First-principles data

Calculations on KCr2HfO8 [C2/m] with HSE yield a computed bandgap energy of 0.24 eV. With r²SCAN, we obtain for ScRuIrSi2 [I-4m2] a computed bandgap energy of 0.00 eV. Calculations on TlInGa2F8 [P-3m1] with HSE yield a computed bandgap energy of 4.31 eV. Calculations on Ce2CuO2Se2 [P4_2/nmc] with HSE yield a computed bandgap energy of 0.00 eV. Calculations on K2Ni3S4 [Fmmm] with HSE yield a computed bandgap energy of 2.15 eV. With HSE, we obtain for Hf3N4 [Pnma] a computed bandgap energy of 1.93 eV. In the lab, Hf3N4 (I-43d) shows a band gap of 2.05 eV (soft X-ray absorption and emission spectroscopy). With r²SCAN, we obtain for Sr2Pd6GaSn [C2/m] a computed bandgap energy of 0.00 eV. Calculations on red copper oxide [Fd-3m] with HSE yield a computed bandgap energy of 2.65 eV. As measured, Cu2O (Pn-3m) has a band gap of 2.1 eV (direct). Calculations on Cs2Pu3Br8 [C2/m] with HSE yield a computed bandgap energy of 0.40 eV. With r2SCAN+rVV10, we obtain for Rb6AgI5 [C2/m] a computed bandgap energy of 2.97 eV. With r²SCAN, we obtain for CaZr3Rh4 [R-3m] a computed bandgap energy of 0.00 eV. With HSE, we obtain for NaLi3Pa2Se6 [C2/m] a computed bandgap energy of 1.92 eV.